Computed values

LDA predicts that rhombohedral MnBi2Te4 [R-3m] ([11-20] axis strained uniaxially by +4.5%) (remark: not the ground state) has a highest spin moment of any atom of 4.610 μB. Measurements on unstrained MnBi2Te4 (R-3m) find an ordered moment of 4.04 μB (for Mn, 10 K, neutron powder diffraction). r2SCAN gives rhombohedral Na2NiC2O6 [R-3] a highest spin moment of any atom of 1.720 μB. PBEsol+U predicts that tetragonal Cs3CuF5 [P4/mbm] (uniaxial ε_[110] = +3%, ε_⊥ = 0) has a highest spin moment of any atom of 0.710 μB. HSE06 gives tetragonal NiNb2O6 [P4_2/mnm] a highest spin moment of any atom of 1.713 μB. PBEsol gives ZnMnTe2 [R3m] (remark: not the ground state) a highest spin moment of any atom of 4.304 μB. PBE gives La2FeAlO6 [R-3] (-0.8% biaxial strain in the (0001) plane) a highest spin moment of any atom of 3.971 μB. r2SCAN predicts that tetragonal Cu2GaVSe4 [I-4] has a highest spin moment of any atom of 1.776 μB. r2SCAN gives orthorhombic Cu2Ni2O3 [Fddd] a highest spin moment of any atom of 1.340 μB. PBE+U predicts that cubic Gd4Os7Ge6 [Im-3m] has a highest spin moment of any atom of 6.880 μB. r2SCAN gives triclinic Li3Fe2SnO6 [P-1] a highest spin moment of any atom of 3.870 μB. PBE+U gives rhombohedral V3Cu3O8 [R-3m] a highest spin moment of any atom of 1.310 μB. PBE gives orthorhombic Cu4V3Sn4 [Immm] a highest spin moment of any atom of 2.120 μB. r2SCAN predicts that orthorhombic RbVO2F2 [Pnma] has a highest spin moment of any atom of 0.000 μB. PBE predicts that V4Ni4Si5P2 [I4/mmm] has a highest spin moment of any atom of 0.000 μB. PBEsol gives rhombohedral NaCrSe2 [R-3m] ([1-100] axis strained uniaxially by +1.5%) a highest spin moment of any atom of 2.802 μB, a strain energy of 1.153 meV/atom and a uniaxial stress σ (positive in tension) of 1.342 GPa. Measurements on unstrained NaCrSe2 (R-3m) find an ordered moment of 2.36 μB (for Cr, powder neutron diffraction). PBE+U predicts that triclinic Ca2PdVO5 [P-1] has a highest spin moment of any atom of 1.010 μB.